According to r2SCAN+rVV10, Cs3AuSe2 in R-3c has a pressure coefficient of the band gap dE_g/dP of 107 meV/GPa, a theoretical slope of E_g versus the natural logarithm of volume of -1.81 eV, a theoretical slope of the minimum direct gap vs. ln(V/V_0) of -1.81 eV and a bulk modulus B of 16.9 GPa.
At the r²SCAN level, K2Cu5(OH)4Cl8·2H2O in Pc shows a pressure coefficient of the band gap dE_g/dP of -23.5 meV/GPa, a theoretical slope of E_g versus the natural logarithm of volume of 0.56 eV, a theoretical slope of the minimum direct gap vs. ln(V/V_0) of 0.56 eV, a d ln M/d ln V of 0.07 and a bulk modulus B of 23.8 GPa.
At the r2SCAN+rVV10 level, C10H16ClN in P21 shows a pressure coefficient of the band gap dE_g/dP of -133 meV/GPa, a theoretical slope of E_g versus the natural logarithm of volume of 1.33 eV, a theoretical slope of the minimum direct gap vs. ln(V/V_0) of 1.33 eV and a bulk modulus B of 10.0 GPa.
According to r2SCAN+U, KCuCrF6 in P21/c has a pressure coefficient of the band gap dE_g/dP of 1.8 meV/GPa, a theoretical slope of E_g versus the natural logarithm of volume of -0.08 eV, a theoretical slope of the minimum direct gap vs. ln(V/V_0) of -0.07 eV, a d ln M/d ln V of 0.06 and a bulk modulus B of 46.7 GPa.
At the r²SCAN level, Sr2Zn(BO3)2 in C2/m shows a pressure coefficient of the band gap dE_g/dP of 51.2 meV/GPa, a theoretical slope of E_g versus the natural logarithm of volume of -5.23 eV, a theoretical slope of the minimum direct gap vs. ln(V/V_0) of -5.23 eV and a bulk modulus B of 102 GPa.
At the r²SCAN level, KAu(IO3)4 in C2 shows a pressure coefficient of the band gap dE_g/dP of 10.3 meV/GPa, a theoretical slope of E_g versus the natural logarithm of volume of -0.22 eV, a theoretical slope of the minimum direct gap vs. ln(V/V_0) of -0.44 eV and a bulk modulus B of 20.9 GPa.
According to r2SCAN+rVV10, C10H12MnN2O6 in C2/c has a pressure coefficient of the band gap dE_g/dP of -19.7 meV/GPa, a theoretical slope of E_g versus the natural logarithm of volume of 0.38 eV, a theoretical slope of the minimum direct gap vs. ln(V/V_0) of 0.38 eV, a d ln M/d ln V of 0.01 and a bulk modulus B of 19.2 GPa.
According to r2SCAN+rVV10, C16H20Cl2CuN4O10 in P-1 has a pressure coefficient of the band gap dE_g/dP of -6.0 meV/GPa, a theoretical slope of E_g versus the natural logarithm of volume of 0.10 eV, a theoretical slope of the minimum direct gap vs. ln(V/V_0) of 0.04 eV and a bulk modulus B of 16.9 GPa.
According to r2SCAN+rVV10, C12H10Cl2NNaO5 in P-1 has a pressure coefficient of the band gap dE_g/dP of -91.4 meV/GPa, a theoretical slope of E_g versus the natural logarithm of volume of 1.42 eV, a theoretical slope of the minimum direct gap vs. ln(V/V_0) of 0.99 eV and a bulk modulus B of 15.6 GPa.
According to r2SCAN+rVV10, Y2BiGaS6 in P21/m has a pressure coefficient of the band gap dE_g/dP of 1.8 meV/GPa, a theoretical slope of E_g versus the natural logarithm of volume of -0.06 eV, a theoretical slope of the minimum direct gap vs. ln(V/V_0) of -0.80 eV and a bulk modulus B of 35.4 GPa.
At the r2SCAN+U level, Ca2NbMoO6 in P21/c shows a pressure coefficient of the band gap dE_g/dP of -11.0 meV/GPa, a theoretical slope of E_g versus the natural logarithm of volume of 1.89 eV, a theoretical slope of the minimum direct gap vs. ln(V/V_0) of 1.25 eV, a d ln M/d ln V of 0.18 and a bulk modulus B of 172 GPa.
According to r2SCAN+rVV10, C13H17NO3 in P-1 has a pressure coefficient of the band gap dE_g/dP of -102 meV/GPa, a theoretical slope of E_g versus the natural logarithm of volume of 1.22 eV, a theoretical slope of the minimum direct gap vs. ln(V/V_0) of 0.94 eV and a bulk modulus B of 12.0 GPa.
At the r²SCAN level, La2ZnZrO6 in R-3 shows a pressure coefficient of the band gap dE_g/dP of -16.1 meV/GPa, a theoretical slope of E_g versus the natural logarithm of volume of 2.47 eV, a theoretical slope of the minimum direct gap vs. ln(V/V_0) of 2.47 eV and a bulk modulus B of 153 GPa.
At the r²SCAN level, MgTaNbO6 in P21212 shows a pressure coefficient of the band gap dE_g/dP of 9.5 meV/GPa, a theoretical slope of E_g versus the natural logarithm of volume of -1.45 eV, a theoretical slope of the minimum direct gap vs. ln(V/V_0) of -1.45 eV and a bulk modulus B of 152 GPa.
According to r2SCAN+rVV10, K3SnIrCl8 in Pmn21 has a pressure coefficient of the band gap dE_g/dP of -5.7 meV/GPa, a theoretical slope of E_g versus the natural logarithm of volume of 0.11 eV, a theoretical slope of the minimum direct gap vs. ln(V/V_0) of 0.11 eV and a bulk modulus B of 19.0 GPa.
At the r²SCAN level, InAlF6 in P-31c shows a pressure coefficient of the band gap dE_g/dP of 41.6 meV/GPa, a theoretical slope of E_g versus the natural logarithm of volume of -1.87 eV and a bulk modulus B of 45.0 GPa.
According to r²SCAN, KCu2VS4 in Ama2 has a pressure coefficient of the band gap dE_g/dP of -9.8 meV/GPa, a theoretical slope of E_g versus the natural logarithm of volume of 0.24 eV, a theoretical slope of the minimum direct gap vs. ln(V/V_0) of 0.06 eV and a bulk modulus B of 24.7 GPa.
At the r2SCAN+U+rVV10 level, CoMn2O6 in C2/m shows a pressure coefficient of the band gap dE_g/dP of -68.9 meV/GPa, a theoretical slope of E_g versus the natural logarithm of volume of 2.90 eV, a theoretical slope of the minimum direct gap vs. ln(V/V_0) of 1.93 eV, a d ln M/d ln V of 0.15 and a bulk modulus B of 42.0 GPa.
At the r2SCAN+rVV10 level, Rb4CaBr6 in R-3c shows a pressure coefficient of the band gap dE_g/dP of 150 meV/GPa, a theoretical slope of E_g versus the natural logarithm of volume of -2.41 eV, a theoretical slope of the minimum direct gap vs. ln(V/V_0) of -2.38 eV and a bulk modulus B of 16.0 GPa.
According to r²SCAN, NaBa3Y3Si6O20 in Ama2 has a pressure coefficient of the band gap dE_g/dP of 44.9 meV/GPa, a theoretical slope of E_g versus the natural logarithm of volume of -4.24 eV, a theoretical slope of the minimum direct gap vs. ln(V/V_0) of -4.11 eV and a bulk modulus B of 94.5 GPa.
At the r2SCAN+U level, Cu2InCrO4 in P-3m1 shows a pressure coefficient of the band gap dE_g/dP of 13.7 meV/GPa, a theoretical slope of E_g versus the natural logarithm of volume of -2.00 eV, a theoretical slope of the minimum direct gap vs. ln(V/V_0) of -3.49 eV, a d ln M/d ln V of 0.37 and a bulk modulus B of 146 GPa.
According to r²SCAN, Rb2Ni3S4 in Fmmm has a pressure coefficient of the band gap dE_g/dP of -3.7 meV/GPa, a theoretical slope of E_g versus the natural logarithm of volume of 0.09 eV, a theoretical slope of the minimum direct gap vs. ln(V/V_0) of -0.32 eV and a bulk modulus B of 24.0 GPa.
At the r2SCAN+rVV10 level, C2H3N3O4SZn in P-1 shows a pressure coefficient of the band gap dE_g/dP of -32.5 meV/GPa, a theoretical slope of E_g versus the natural logarithm of volume of 0.84 eV, a theoretical slope of the minimum direct gap vs. ln(V/V_0) of 0.88 eV and a bulk modulus B of 25.8 GPa.
At the r2SCAN+rVV10 level, K3AlTe3 in P21/c shows a pressure coefficient of the band gap dE_g/dP of 0.5 meV/GPa, a theoretical slope of E_g versus the natural logarithm of volume of -0.01 eV, a theoretical slope of the minimum direct gap vs. ln(V/V_0) of -0.04 eV and a bulk modulus B of 14.7 GPa.
Measurements on RbF (Fm-3m) find a bulk modulus of 30.1 GPa (4.2 K). At the r²SCAN level, RbF in Pm-3m shows a pressure coefficient of the band gap dE_g/dP of 200 meV/GPa, a theoretical slope of E_g versus the natural logarithm of volume of -7.44 eV, a theoretical slope of the minimum direct gap vs. ln(V/V_0) of -7.44 eV and a bulk modulus B of 37.2 GPa.
At the r²SCAN level, Ti(AsO4)F in C2/c shows a pressure coefficient of the band gap dE_g/dP of 34.1 meV/GPa, a theoretical slope of E_g versus the natural logarithm of volume of -1.67 eV, a theoretical slope of the minimum direct gap vs. ln(V/V_0) of -2.16 eV and a bulk modulus B of 48.9 GPa.
At the r2SCAN+rVV10 level, KLaS2 in R-3m shows a pressure coefficient of the band gap dE_g/dP of -38.3 meV/GPa, a theoretical slope of E_g versus the natural logarithm of volume of 1.59 eV, a theoretical slope of the minimum direct gap vs. ln(V/V_0) of 1.95 eV and a bulk modulus B of 41.5 GPa.
According to r2SCAN+rVV10, C4H7LiO2 in P21/c has a pressure coefficient of the band gap dE_g/dP of 25.7 meV/GPa, a theoretical slope of E_g versus the natural logarithm of volume of -0.32 eV, a theoretical slope of the minimum direct gap vs. ln(V/V_0) of -0.34 eV and a bulk modulus B of 12.5 GPa.
According to r2SCAN+rVV10, TcBr4 in Pbca has a pressure coefficient of the band gap dE_g/dP of -85.7 meV/GPa, a theoretical slope of E_g versus the natural logarithm of volume of 1.30 eV, a theoretical slope of the minimum direct gap vs. ln(V/V_0) of 1.30 eV, a d ln M/d ln V of 0.14 and a bulk modulus B of 15.2 GPa.
According to r²SCAN, Cs2RbCo(CN)6 in P21/c has a pressure coefficient of the band gap dE_g/dP of 49.6 meV/GPa, a theoretical slope of E_g versus the natural logarithm of volume of -0.76 eV, a theoretical slope of the minimum direct gap vs. ln(V/V_0) of -0.76 eV and a bulk modulus B of 15.2 GPa.
At the r2SCAN+rVV10 level, BaAg2GeSeS3 in Cm shows a pressure coefficient of the band gap dE_g/dP of -12.5 meV/GPa, a theoretical slope of E_g versus the natural logarithm of volume of 0.60 eV, a theoretical slope of the minimum direct gap vs. ln(V/V_0) of 3.11 eV and a bulk modulus B of 48.3 GPa.
At the r²SCAN level, Ca3SiO4Br2 in P-1 shows a pressure coefficient of the band gap dE_g/dP of 91.6 meV/GPa, a theoretical slope of E_g versus the natural logarithm of volume of -4.78 eV, a theoretical slope of the minimum direct gap vs. ln(V/V_0) of -4.78 eV and a bulk modulus B of 52.2 GPa.